Computed values

rhombohedral GeTe / SCAN / isotropic shear modulus: 31.7 GPa / isotropic Young's modulus: 75.4 GPa / isotropic Poisson's ratio: 0.190 / elastic constant C11: 104 GPa / elastic constant C12: 16.9 GPa / elastic constant C13: 22.1 GPa [experiment: shear modulus 20 GPa (resonant ultrasound spectroscopy at room temperature), Young's modulus 50.9 GPa (resonant ultrasound spectroscopy at room temperature), Poisson's ratio 0.27 (resonant ultrasound spectroscopy at room temperature)]
scheelite LiYF4 / BEEF-vdW / isotropic shear modulus: 34.1 GPa / isotropic Young's modulus: 89.1 GPa / isotropic Poisson's ratio: 0.306 / elastic constant C11: 118 GPa / elastic constant C12: 48.0 GPa / elastic constant C13: 53.7 GPa [experiment: shear modulus 32 GPa, Young's modulus 75 GPa, Poisson's ratio 0.33 (tetragonal), C11 121 GPa (single crystal), C12 60.9 GPa (tetragonal, single crystal, 298 K), C13 52.6 GPa (tetragonal, single crystal, 298 K)]
bcc Li / rVV10 / isotropic shear modulus: 4.45 GPa / isotropic Young's modulus: 12.1 GPa / isotropic Poisson's ratio: 0.360 / elastic constant C11: 15.4 GPa / elastic constant C12: 13.9 GPa / elastic constant C13: 13.9 GPa [experiment: shear modulus 4.24 GPa (bcc, 298 K), Young's modulus 10.7 GPa (298 K, Hill average of elastic constants measured by nanoindentation), Poisson's ratio 0.359 (bcc), C11 13.5 GPa (cubic, single crystal, 298 K, adiabatic), C12 11.3 GPa (bcc, single crystal, 298 K, adiabatic)]
MgCu2 (space group Fd-3m) / optB86b-vdW / isotropic shear modulus: 38.5 GPa / isotropic Young's modulus: 102 GPa / isotropic Poisson's ratio: 0.322 / elastic constant C11: 135 GPa / elastic constant C12: 76.1 GPa / elastic constant C13: 76.1 GPa [experiment: shear modulus 36 GPa (Voigt average from measured stiffnesses), C11 123 GPa, C12 71.7 GPa]